First-principles data

SbVO4 [I41/amd]
functional: r²SCAN+SOC
calculated smallest direct gap: 1.648 eV

LiTlZrF6 [#149]
functional: HSE
calculated smallest direct gap: 6.987 eV

GdLaON [#10]
functional: HSE
volume: 16 Å³ per atom

InGa4AlNP5 [#8]
functional: SCAN+rVV10
remark: doubtful: it includes the strain energy of another functional's geometry
formation energy: -0.4 eV per atom

InGaSSe [R3m], -1% biaxial strain in the (0001) plane
functional: HSEsol
calculated smallest direct gap: 1.606 eV

Ag2VPO6 [#12], at 6 GPa
functional: r²SCAN
lowest optical phonon at the zone centre (negative if imaginary): 19.92 cm⁻¹
mean electronic relative permittivity: 4.892
long-wavelength refractive index (mean over directions): 2.212

TiRh7 [#225]
functional: SevenNet-l3i5 (machine-learned potential)
longitudinal speed of sound in a polycrystal: 5.742 km/s
transverse speed of sound in a polycrystal: 2.805 km/s
elastic Debye temperature: 386.6 K

Al2Se3 [#44]
functional: GLLB-SC
calculated band gap: 3.2 eV
observed: Al2Se3 (wurtzite, P63mc): band gap 3.1 eV (298 K)

ordered Hg0.5Cd0.5S0.5Te0.5 [#156]
functional: GGA-PBEsol
calculated band gap: 0.0 eV

Li3Ba2SrP3 [#155]
functional: GAM
remark: doubtful
static dielectric constant: 35

Y3Hg2Ga [#123]
functional: HSE
density of states within about 0.2 eV of the Fermi level: 0.533 states/eV per atom

ordered Sc0.25In0.5Al0.25N [#25]
functional: HSE
calculated band gap: 2.2 eV

CaMg2PAs [#156]
functional: TASK
hole mass (harmonic mean over directions): 0.406 m_e

Sc3Ni2Pt [#164]
functional: PET-OMAD-S (machine-learned potential)
transverse speed of sound in a polycrystal: 2.457 km/s
elastic Debye temperature: 325.5 K

MnCuAl2 [#123]
functional: HSE
lowest optical phonon at the zone centre (negative if imaginary): 151.5 cm⁻¹

Fe3PbGe2 [#187], on the lattice of Fe3Sn2Pb
functional: r²SCAN
mean distance to the nearest neighbour: 2.638 Å
mean distance from the Ge site to its 6 nearest neighbours: 2.707 Å

AgSbS2 [#62]
functional: SevenNet-0+D3(BJ) (machine-learned potential)
formation energy: -0.3 eV per atom
observed: AgSbS2 (phase not stated): formation enthalpy -103 kJ/mol (298 K, EMF)

Cu2HgSiSeS3 [#8]
functional: HSE
volume: 20 Å³ per atom

Y2TiRh3 [#123], on the lattice of Sc2TiRh3
functional: HSE
density of states within about 0.2 eV of the Fermi level: 0.558 states/eV per atom

Bi3SbS3Te3 [#6], -2.4% uniaxial strain along [010]
functional: SevenNet-0+D3(BJ) (machine-learned potential)
volume: 29 Å³ per atom

ordered Mg0.5Cd0.5O [#160], at 8 GPa
functional: GW (G₀W₀@r²SCAN)
calculated band gap: 2.3 eV

Rb2LiAlCl6 [#225]
functional: HSE
calculated smallest direct gap: 5.481 eV

Ba2LaNbO6 [#148], +1.6% biaxial strain in the (0001) plane
functional: GGA-PBEsol
volume: 16 Å³ per atom
observed: unstrained Ba2LaNbO6 (C2/m): volume 16.10 Å³/atom (diffraction)

ordered In0.5Al0.25Ga0.25P0.75As0.25 [#8], -0.5% biaxial strain in the (010) plane
functional: HSE
calculated band gap: 1.8 eV